First-principles data

We ran r²SCAN+D3(BJ) on chalcopyrite CuGaSe$_{2}$ and found that its calculated electronic band gap is 0.56 eV. Experimentally, it has a band gap of 1.68 eV (chalcopyrite, 300 K).
When ordered W$_{0.5}$Mo$_{0.5}$O$_{3}$ (P2$_{1}$, #4) (+3.38% shear strain between [100] and [010]) is calculated with DFT-PBEsol, the calculated electronic band gap is 1.29 eV.
When B5N3As2 (R3m) is calculated with SCAN, the calculated electronic band gap is 0.00 eV.
When La2TiInO6 (P4/mmm) is calculated with vdW-DF-cx, the calculated electronic band gap is 0.00 eV.
When 1T-HfS$_{2}$ (+2.4% biaxial strain in the (0001) plane, other dimensions held) is calculated with HSE06@PBE, the calculated electronic band gap is 1.97 eV. In experiments on unstrained HfS2 (P-3m1), the band gap is 1.96 eV (indirect).
When BaNaAgSnSe$_{4}$ (C2, #5) is calculated with PBEsol0, the calculated electronic band gap is 2.17 eV.
We ran DFT-PBEsol on InLuO3 (R32) and found that its calculated electronic band gap is 2.14 eV.
We ran DFT-PBEsol on Mg$_{2}$CdZn$_{3}$Te$_{6}$ (P3m1, #156) and found that its calculated electronic band gap is 1.02 eV.
When C15 YAl$_{2}$ (on the lattice of CaAl2) is calculated with RPBE, the calculated electronic band gap is 0.00 eV. In the lab, unstrained YAl2 (Fd-3m) shows a band gap of 0 eV (a metal, no gap).
We ran PBE0@PBE on GeSi$_{2}$O$_{6}$ (C2, #5) (+0.75% biaxial strain in the (001) plane) and found that its calculated electronic band gap is 7.24 eV.
When ordered In$_{1.5}$Al$_{0.5}$O$_{3}$ (Cm, #8) (at 4 GPa) is calculated with DFT-PBEsol, the calculated electronic band gap is 1.53 eV.
We ran GW (G₀W₀@PBE) on GaIn$_{2}$BN$_{4}$ (Cm, #8) (at 6 GPa) and found that its calculated electronic band gap is 0.98 eV.
When cubic K2SiF6 (Fm-3m) (+1% biaxial strain in the (001) plane) is calculated with B3LYP, the calculated electronic band gap is 9.50 eV. Experiment gives unstrained K2SiF6 (Fm-3m) an optical gap of 9.6 eV (powder, 7.3 K, exciton peak in synchrotron VUV luminescence excitation spectrum).
When wurtzite GaN (P6$_{3}$mc, #186) (+4.5% biaxial strain in the (0001) plane) is calculated with DFT-PBEsol, the calculated electronic band gap is 1.33 eV. In experiments on unstrained GaN (P63mc), the band gap is 3.4 eV (bulk).
We ran HSE06@PBE on ordered Ga$_{0.75}$Al$_{0.25}$N (Pm, #6) and found that its calculated electronic band gap is 3.74 eV. Measurements on Ga0.75Al0.25N (alloy, P63mc) find a band gap of 3.95 eV (film, 106 nm, 300 K, spectroscopic ellipsometry).
When ordered Mg$_{0.5}$Zn$_{0.5}$O (R3m, #160) is calculated with DFT-PBE, the calculated electronic band gap is 1.72 eV. As measured, Mg0.5Zn0.5O (alloy) has a band gap of 4.5 eV (film).
We ran GW (G₀W₀@PBEsol) on rutile TiO$_{2}$ (P4$_{2}$/mnm, #136) (+2% uniaxial strain along [100]) (remark: doubtful: the step to a band edge, which was taken from another method's bands, may not hold here) and found that its calculated electronic band gap is 3.26 eV. In the lab, unstrained TiO2 (rutile, P42/mnm) shows a band gap of 3.0 eV.
We ran LAK on Au$_{4}$SrP$_{2}$ (R$\bar{3}$m, #166) and found that its calculated electronic band gap is 0.00 eV.
We ran DFT-PBEsol on Ba$_{2}$ZrTiO$_{6}$ (Amm2, #38) (+1.5% biaxial strain in the (001) plane) and found that its calculated electronic band gap is 2.75 eV. In experiments on unstrained Ba2ZrTiO6 (alloy, Pm-3m), the band gap is 3.3 eV (diffuse reflectance).
When MnFe$_{3}$ (R$\bar{3}$m, #166) (+1% biaxial strain in the (11-20) plane) is calculated with DFT-PBEsol, the calculated electronic band gap is 0.00 eV.
We ran GW (G₀W₀@PBE) on SiC7 (P-43m) (+0.8% biaxial strain in the (001) plane) and found that its calculated electronic band gap is 3.58 eV.
When La$_{2}$TiBiO$_{6}$ (P4/mmm, #123) is calculated with WC, the calculated electronic band gap is 0.00 eV.
We ran DFT-PBE on wurtzite LiCl and found that its calculated electronic band gap is 5.95 eV. In the lab, LiCl (rock salt, Fm-3m) shows a band gap of 9.4 eV (mostly low-temperature values).
When MgP$_{2}$O$_{6}$ (P4$_{2}$/mnm, #136) is calculated with HSEsol, the calculated electronic band gap is 4.56 eV.
We ran PBE0@PBE on MgPbO$_{2}$ (P4mm, #99) and found that its calculated electronic band gap is 3.18 eV.
We ran WC on MgH$_{2}$ (Imma, #74) (started as C2/m) and found that its calculated electronic band gap is 3.10 eV.
We ran WC on CdZn$_{5}$O$_{6}$ (P3m1, #156) (on the lattice of MgZn5O6) (remark: doubtful: the gap is so narrow that the bands may be crossed or inverted) and found that its calculated electronic band gap is 0.14 eV.
When cassiterite (SnO$_{2}$) is calculated with HSE06@PBE, the calculated electronic band gap is 2.35 eV. Experiment gives SnO2 (P42/mnm) a band gap of 3.5 eV (rutile).
We ran LDA (VWN) on TaW3C2 (P63/mmc) and found that its calculated electronic band gap is 0.00 eV.
We ran DFT-r2SCAN on NdGeSi (Imma, #74) (-4.5% biaxial strain in the (001) plane, other dimensions held) and found that its calculated electronic band gap is 0.00 eV.
When TiVO4 (Pnc2) is calculated with DFT-r2SCAN, the calculated electronic band gap is 0.00 eV.
When Y$_{2}$MnFeO$_{6}$ (Fm$\bar{3}$m, #225) is calculated with DFT (LDA), the calculated electronic band gap is 0.00 eV.